{"compound": "CuAl2-type Ta2Ni", "space_group": "I4/mcm", "method": "mBEEF", "volume per atom [Å³/atom]": 15.0, "lab value": "volume = 15.55 Å³/atom (diffraction)"}
{"compound": "AuBrCsRb", "space_group": "F-43m, cubic", "method": "GGA-PBEsol", "volume per atom [Å³/atom]": 35.9}
{"compound": "Ba2SrCaSe4", "space_group": "Cmmm", "method": "HSE", "volume per atom [Å³/atom]": 32.8}
{"compound": "In2LiSbTe2", "space_group": "I-4m2, tetragonal", "method": "LAK", "volume per atom [Å³/atom]": 35.8}
{"compound": "CuSnY", "space_group": "P63mc, hexagonal", "method": "r²SCAN", "volume per atom [Å³/atom]": 21.5}
{"compound": "wurtzite TeZn", "system": "(11-20) in-plane biaxial strain of +3%", "method": "r²SCAN", "volume per atom [Å³/atom]": 29.8, "lab value": "unstrained TeZn (P63mc): volume = 27.59 Å³/atom (diffraction)"}
{"compound": "O2Sc2Te", "space_group": "P-3m1, trigonal", "method": "r²SCAN", "volume per atom [Å³/atom]": 16.0}
{"compound": "Al3As2P", "space_group": "P3m1, trigonal", "system": "[1-100] axis strained uniaxially by +1%", "method": "r2SCAN-L", "volume per atom [Å³/atom]": 22.0}
{"compound": "Au3CdRh2Zn6", "space_group": "I4mm, tetragonal", "method": "r²SCAN", "volume per atom [Å³/atom]": 15.1}
{"compound": "AgPt5Si", "space_group": "P4/mmm, tetragonal", "method": "GGA-PBEsol", "volume per atom [Å³/atom]": 15.4}
{"compound": "rutile GeO2", "space_group": "P42/mnm, tetragonal", "system": "(110) in-plane biaxial strain of -0.75%", "method": "r²SCAN", "volume per atom [Å³/atom]": 9.2, "lab value": "unstrained GeO2 (P42/mnm): volume = 9.23 Å³/atom (diffraction)"}
{"compound": "FrCsAt2", "space_group": "P4/mmm", "method": "optB88-vdW", "volume per atom [Å³/atom]": 51.7}
{"compound": "GaAlN2", "space_group": "R3m", "system": "at 6 GPa", "method": "HSE", "volume per atom [Å³/atom]": 10.6}
{"compound": "Li2NaRbS2", "space_group": "P4mm, tetragonal", "method": "GGA-PBEsol", "volume per atom [Å³/atom]": 21.4}
{"compound": "Pb5SrTe6", "space_group": "C2/m, monoclinic", "system": "(010) in-plane biaxial strain of +3%", "method": "r2SCAN+rVV10", "volume per atom [Å³/atom]": 36.1}
{"compound": "Al3NbPt2", "space_group": "P4/mmm, tetragonal", "method": "r2SCAN+SOC", "volume per atom [Å³/atom]": 15.1}